We ran DFT-r2SCAN on Ta5V (P4/mmm) and found that its volume is 17.3 Å³/atom.
When CdSc2SeTe3 (P1) is calculated with PET-OMat-S (machine-learned potential), the volume is 36.3 Å³/atom.
We ran DFT-r2SCAN on trigonal Al2CaGe2O8 (No. 147) and found that its volume is 13.7 Å³/atom.
When MoAu3 (R-3m) is calculated with MACE-MPA-0 (machine-learned potential), the volume is 17.3 Å³/atom.
We ran rVV10 on ZrWGeS6 (P3m1) and found that its volume is 20.5 Å³/atom.
We ran PET-OMAD-S (machine-learned potential) on tetragonal InRu2Nb (No. 139) and found that its volume is 15.6 Å³/atom.
When orthorhombic Rh5Sc (No. 65) is calculated with DFT-PBEsol, the volume is 14.2 Å³/atom.
We ran PET-OMat-S (machine-learned potential) on ordered chalcopyrite SnZnP2 and found that its volume is 23.2 Å³/atom.
We ran DFT-PBEsol on rhombohedral Al2Ca3Te6 (No. 146) (-1% biaxial strain parallel to (0001)) and found that its volume is 36.0 Å³/atom.
When LaHg3Al (I4mm) (+0.5% biaxial strain in the (001) plane) is calculated with HSEsol, the volume is 23.5 Å³/atom.
We ran DFT-r2SCAN on tetragonal Ga3IrLa (No. 107) and found that its volume is 19.9 Å³/atom.
We ran DFT-r2SCAN on cubic Ru6Ti2B (No. 225) and found that its volume is 13.4 Å³/atom.
We ran DFT (LDA) on monoclinic SnCu (No. 11) and found that its volume is 17.4 Å³/atom. Measurements on SnCu (P63/mmc) find a volume of 19.33 Å³/atom (diffraction).
We ran HSE03 on monoclinic Ti2ZrHfSi2 (No. 8) and found that its volume is 17.2 Å³/atom.
We ran OFR2 on Mg5CdPt4Au2 (I4/mmm) (at 10 GPa) and found that its volume is 15.1 Å³/atom.
We ran DFT-r2SCAN on GaB2N2P (I-4m2) and found that its volume is 9.6 Å³/atom.
We ran r2SCAN-L on rutile SnO2 (P42/mnm) (-1.2% biaxial strain in the (100) plane) and found that its volume is 12.1 Å³/atom. In experiments on unstrained SnO2 (P42/mnm), the volume is 11.97 Å³/atom (diffraction).
We ran GFN1-xTB (tight binding) on lonsdaleite-type Sn and found that its volume is 34.5 Å³/atom. In experiments on Sn (I41/amd), the volume is 27.05 Å³/atom (diffraction).
When In2Te5(I) is calculated with r2SCAN+D3(BJ), the volume is 35.2 Å³/atom. Experiment gives In2Te5 (C2/c) a volume of 35.19 Å³/atom (diffraction).
We ran DFT-r2SCAN on tetragonal SnPtRuSc (No. 119) and found that its volume is 16.8 Å³/atom.
We ran DFT-HSE06 on In5N2PSbAs (Cm) and found that its volume is 22.7 Å³/atom.
When trigonal Ba3SSe2 (No. 164) is calculated with DFT-r2SCAN, the volume is 35.5 Å³/atom.
When In2AlGaTe6 (P1) is calculated with DFT-PBEsol, the volume is 32.9 Å³/atom.
We ran DFT-HSE06 on monoclinic ordered Cd0.5Zn0.5Ag (No. 12) and found that its volume is 17.7 Å³/atom.
When rhombohedral Zn4CdSe2Te3 (No. 160) (uniaxially strained by -1% along [1-100]) is calculated with PET-OMat-S (machine-learned potential), the volume is 28.3 Å³/atom.
When orthorhombic CuLa (No. 62) is calculated with DFT (LDA), the volume is 22.4 Å³/atom.
We ran DFT (LDA) on cubic CdMgRb2F6 (No. 225) and found that its volume is 14.2 Å³/atom.
We ran r2SCAN+SOC on tetragonal WFr2OCl5 (No. 107) (under 4 GPa) and found that its volume is 26.0 Å³/atom.
We ran LAK on tetragonal Ni2LaSi2 (No. 139) and found that its volume is 16.7 Å³/atom.
When Ta3MoZn2C2 (P3m1) is calculated with DFT-PBEsol, the volume is 13.8 Å³/atom.
When orthorhombic Ag3Si (No. 25) is calculated with DFT-PBEsol, the volume is 16.2 Å³/atom.
When orthorhombic Al2CuAg (No. 67) is calculated with r2SCAN+SOC, the volume is 14.8 Å³/atom.